First-principles data

According to GW (G0W0@PBE), the gallium aluminum arsenide GaAl2As3 [I-4m2] has a calculated Eg^dir of 1.905 eV. At the PET-OMat-S (machine-learned potential) level, the indium gallium aluminum arsenide InGa4AlAs6 [P3m1] shows a bulk elastic modulus of 57 GPa. According to PBE, ZrNb2N3 [Immm] (+1.2% biaxial strain in the (100) plane) has a distance from nitrogen to the furthest atom in its first coordination sphere of 2.312 Å and a strain component in the direction normal to (100) of -0.796 %. At the r2SCAN+D4 level, the gallium sulfide GaS [R-3m] shows an elastic modulus C33 of 41.86 GPa, an elastic modulus C44 of 12.84 GPa and a Poisson's ratio (Voigt–Reuss–Hill average) of 0.248. According to PBEsol, GaAlSb2 [R3m] (+1% biaxial strain in the (0001) plane) has a strain component in the direction normal to (0001) of -0.521 %. At the r2SCAN level, Sc4YInN6 [Pm] shows a formation energy from the elements of -1.74 eV atom⁻¹. According to PBE, the gallium lutetium oxide Ga3LuO6 [R3] (remark: doubtful) has a mh* (harmonic average over directions) of 2.529 m_0. At the PBEsol level, a sheet of Bi2Te3 (+1% biaxial strain in its plane) shows a calculated band gap Eg of 0.85 eV. At the PBEsol level, the cadmium zinc telluride CdZnTe2 [R3m] shows a lattice constant a of 4.421 Å, a c lattice constant of 21.80 Å, a crystallographic density Dx of 5.846 g/cm³, an average nearest-neighbor distance of 2.670 Å, a shortest Zn–X distance (X in the first shell) of 2.622 Å and a distance from zinc to the furthest atom in its first coordination sphere of 2.674 Å. According to SevenNet-l3i5 (machine-learned potential), the scandium aluminum nitride Sc2AlN3 [P-3m1] has a Voigt–Reuss–Hill shear modulus of 104.3 GPa, a VRH-averaged elastic modulus E of 267.5 GPa, an elastic modulus C11 of 369.9 GPa, an elastic modulus C12 of 144.2 GPa, an elastic modulus C13 of 92.88 GPa and an elastic modulus C33 of 436.8 GPa. According to SCAN, CsH6KO6Sn [R3] has an average volume per atom of 11.6 A^3/atom. At the optB88-vdW level, the tin platinum sulfide SnPtS4 [C2/m] (-1.5% biaxial strain parallel to (001)) shows an E_strain of 3.361 meV/atom and an average in-plane stress (tensile positive) of -1.657 GPa. According to GFN1-xTB (tight binding), the indium gallium phosphide InGa2P3 [Imm2] has an average volume per atom of 23.4 A^3/atom. At the SevenNet-l3i5 (machine-learned potential) level, the barium silicide BaSi [Cmcm] (at 1.5 GPa) shows an average volume per atom of 30.4 A^3/atom. As measured, BaSi (Cmcm) at ambient pressure has a volume of 30.97 Å³/atom (diffraction). According to rev-vdW-DF2, SnPSe3 [C2/m] has a calculated Eg^dir of 0.493 eV. In experiments on SnPSe3 (Pc), the band gap is 2.0 eV (77 K). At the GW (G0W0@PBE) level, GaAl2P3 [P3m1] shows a calculated band gap Eg of 2.21 eV.